ordered Al0.25In0.75As (P-43m, #215) | WC | computed smallest direct gap: 0.184 eV
stannite-type HgCu2SiTe4 | DFT-LDA (remark: doubtful: the gap is so narrow that the bands may be crossed or inverted) | computed smallest direct gap: 0.099 eV
ordered Ge1.5Si1.5N4 (Pm, #6), (100) in-plane biaxial strain of +3%, no out-of-plane cell relaxation | GGA-PBE | computed smallest direct gap: 2.439 eV
AlGaO3 (aluminum gallium oxide) (R-3, #148), (0001) plane strained biaxially by +3% | GW (G0W0@PBE) | computed smallest direct gap: 5.526 eV [experimental value: AlGaO3 (alloy, R-3c): band gap = 6.45 eV (film, XPS energy-loss onset)]
ordered Ga0.25Al0.75N (P3m1, #156), uniaxially strained by -0.8% along [0001] | HSE06@PBE | computed smallest direct gap: 4.792 eV [experimental value: Ga0.25Al0.75N (alloy, wurtzite, P63mc): band gap = 5.25 eV (film, 300 K, deep-UV photoluminescence)]
YLuTa2O8 (yttrium lutetium tantalum oxide) (P2, #3) | GGA-PBE | computed smallest direct gap: 4.402 eV
tetragonal perovskite TiBaO3, (001) plane strained biaxially by +1% | DFT-LDA | computed smallest direct gap: 2.076 eV [experimental value: unstrained TiBaO3 (tetragonal, P4mm): smallest direct gap = 3.05 eV (single crystal, 298 K, from k^2 extrapolation, optical absorption edge)]
Ga2AlN3 (gallium aluminum nitride) (P3m1, #156), [1-100]–[0001] shear strain: +6.75% | GLLB-SC | computed smallest direct gap: 3.335 eV [experimental value: Ga2AlN3 (alloy, P63mc): band gap = 4.09 eV (film, photoluminescence peak)]
ordered Ge0.5Si0.5O2 (P321, #150) | GGA-PBE | computed smallest direct gap: 3.993 eV
MgZrTiO5 (Amm2), +4.5% shear strain between [100] and [010] | HSE | computed smallest direct gap: 4.791 eV
Ge3Si5 (Cmm2), +0.8% uniaxial strain along [010] | GW (G0W0@PBEsol) | computed smallest direct gap: 0.755 eV
Ge (P43212) | HSE (remark: doubtful: the step to a band edge, which was taken from another method's bands, may not hold here) | computed smallest direct gap: 0.762 eV
cubic AlAs, uniaxially strained by -1.5% along [111] | GW (G0W0@PBE) | computed smallest direct gap: 2.904 eV [experimental value: unstrained AlAs (F-43m): smallest direct gap = 3.13 eV]
ordered In0.5Ga0.5Se (R3m, #160) | PBE+D3 | computed smallest direct gap: 0.291 eV
rock salt KF | GW (G0W0@PBE) | computed smallest direct gap: 9.780 eV [experimental value: band gap = 11.0 eV]
Ag2H2OTe (Pm, #6) | mBJ | computed smallest direct gap: 0.911 eV
Ga4AlN5 (I-4m2), +1.5% biaxial strain in the (100) plane | HSE | computed smallest direct gap: 2.942 eV [experimental value: Al0.2Ga0.8N (alloy, P63mc): optical gap = 3.88 eV (film, n-type, on sapphire, from transmission cut-off near 320 nm, nominal composition, optical transmission)]
BN (P63/mmc, #194), (0001) in-plane biaxial strain of +3.6%, no out-of-plane cell relaxation | DFT-LDA | computed smallest direct gap: 3.189 eV [experimental value: BN (hexagonal (layered), P63/mmc): smallest direct gap = 6.42 eV (film, 300 K, photocurrent excitation spectroscopy)]
CdSe (cadmium selenide) (P63mc, #186), lattice parameters set to CdS values | DFT-LDA | computed smallest direct gap: 0.715 eV [experimental value: unstrained CdSe (α, P63mc): band gap = 1.74 eV (298 K)]
ordered Cd0.25Hg0.75Br2 (P-42m, #111), (001) in-plane biaxial strain of +2%, no out-of-plane cell relaxation | PBE0@PBE | computed smallest direct gap: 3.365 eV
ordered W0.5Mo0.5O3 (P4cc, #103), (001) plane strained biaxially by +1% | HSE06@PBE | computed smallest direct gap: 2.320 eV
InGa3O6 (Cm), +2.25% uniaxial strain along [010] | PBE+D3(BJ) | computed smallest direct gap: 1.499 eV [experimental value: In0.5Ga1.5O3 (alloy, monoclinic beta-Ga2O3 type (dominant), C2/m): band gap = 4.55 eV (film)]
zinc blende ZnS, (001) plane strained biaxially by -1% | GW (G0W0@PBEsol) | computed smallest direct gap: 3.345 eV [experimental value: unstrained ZnS (β, F-43m): band gap = 3.66 eV]
GaPO4 (I-4, #82) | GLLB-SC | computed smallest direct gap: 8.308 eV [experimental value: GaPO4 (P3121): band gap = 7.1 eV]
KYTi2O6 (Amm2) | r²SCAN | computed smallest direct gap: 3.161 eV
ordered In0.75Ga0.25Se (P3m1, #156), (11-20) plane strained biaxially by -0.5% | HSE06@PBE | computed smallest direct gap: 0.945 eV
CsPbI3 (P4/mbm) | HSE06+D3(BJ) | computed smallest direct gap: 2.125 eV
InGaP2 (P3m1) | GGA-PBE | computed smallest direct gap: 0.647 eV [experimental value: InGaP2 (alloy, F-43m): band gap = 1.9 eV (295 K)]
K3BrI2 (P4/mmm, #123) | HSE06@PBE | computed smallest direct gap: 4.519 eV
Sn2HfSSe5, 2D form, εxx = +1%, other strain components zero, x ∥ shortest lattice vector | GGA-PBE | computed smallest direct gap: 0.782 eV
sellaite (MgF2) | GGA-PBE | computed smallest direct gap: 6.852 eV [experimental value: band gap = 12.4 eV (reflectance)]
TiHfSi2O8 (I-4m2, #119) | HSEsol | computed smallest direct gap: 4.186 eV